- Ag1 Hf1 Ti1 in I4mm, tetragonal: r²SCAN calculated E<sub>gap</sub> 0.00 eV
- Bi2ScAlO6 in P4/mmm: HSEsol calculated E<sub>gap</sub> 1.94 eV
- spinel MnCr2S4 in Fd-3m, on the lattice of HgCr2S4: PBE (remark: doubtful) calculated E<sub>gap</sub> 0.69 eV
- Ge2 N4 Si1 in P2<sub>1</sub>/m, monoclinic, +3% shear strain between [001] and [010]: HSE06@PBE calculated E<sub>gap</sub> 4.10 eV
- B1 N1 in P-6m2, hexagonal, +0.75% shear strain between [1-100] and [0001]: GFN1-xTB (tight binding) calculated E<sub>gap</sub> 3.97 eV [observed: unstrained B1 N1 (P-6m2): optical gap = 6.04 eV (deep-UV cryogenic micro-photoluminescence of the exciton)]
- Ga4 S3 Se1 in P-3m1, trigonal, P-3m1 order with 17% unlike pairs: PBE+D3(BJ) calculated E<sub>gap</sub> 1.26 eV
- rutile NbO<sub>2</sub> in P4<sub>2</sub>/mnm, tetragonal, at 12 GPa: LDA calculated E<sub>gap</sub> 0.00 eV [observed: NbO2 (I41/a) at ambient pressure: band gap = 0.88 eV]
- Ga1 Sb1 Se1 Te2, two-dimensional structure: PBE calculated E<sub>gap</sub> 0.59 eV
- O8 Si2 Sn1 Ti1 in P3, trigonal, on the lattice of GeSnSi2O8: r²SCAN calculated E<sub>gap</sub> 4.20 eV
- SnTaS2Se2 in P3m1: optB88-vdW calculated E<sub>gap</sub> 0.00 eV
- O3 Pb1 Ti1 in Amm2, orthorhombic, +1.5% biaxial strain in the (001) plane: PBEsol calculated E<sub>gap</sub> 2.13 eV
- Co2 Nb1 Ru1 in Pmm2, orthorhombic, +0.5% uniaxial strain along [100]: PBE calculated E<sub>gap</sub> 0.00 eV
- H3 Mg1 Tl1 in Pm-3m, cubic, +3% biaxial strain in the (110) plane, other dimensions held: HSE06@PBE calculated E<sub>gap</sub> 1.50 eV
- alpha-quartz GeO<sub>2</sub>: HSE03 calculated E<sub>gap</sub> 4.81 eV [observed: band gap = 6.6 eV (hexagonal, quartz type)]
- SnSi2CO8 in C2: PBEsol calculated E<sub>gap</sub> 3.02 eV
- Cd2 Mg2 Se3 Te1 in P3m1, trigonal: HSE06@PBE calculated E<sub>gap</sub> 1.75 eV
- Ga2 In1 N4 Sc1 in P2/m, monoclinic: rSCAN calculated E<sub>gap</sub> 1.29 eV
- MgAl2O4 spinel in Fd-3m: PBEsol+D3 calculated E<sub>gap</sub> 5.19 eV
- As2 Co1 Mn1 V2 in R3m, rhombohedral, -1.5% biaxial strain in the (11-20) plane: MS2 calculated E<sub>gap</sub> 0.54 eV
- B1 Ga1 P2 in P-4m2, tetragonal, -1% biaxial strain in the (001) plane: GW (G0W0 from PBE) calculated E<sub>gap</sub> 0.98 eV
- Al2 Co3 Cu3 in R-3m, rhombohedral: PBEsol calculated E<sub>gap</sub> 0.00 eV
- La2 Na2 O10 Si3 in I4/mmm, tetragonal: PBE0 calculated E<sub>gap</sub> 5.19 eV
- Al3 Ga1 N4 in R-3m, rhombohedral, +1.5% biaxial strain in the (11-20) plane: PBE calculated E<sub>gap</sub> 2.57 eV [observed: Al0.75Ga0.25N (alloy, wurtzite, P63mc): band gap = 5.25 eV (film, 300 K, deep-UV photoluminescence)]
- cubic perovskite RbPbBr<sub>3</sub>: GW (G0W0 from PBE) calculated E<sub>gap</sub> 2.46 eV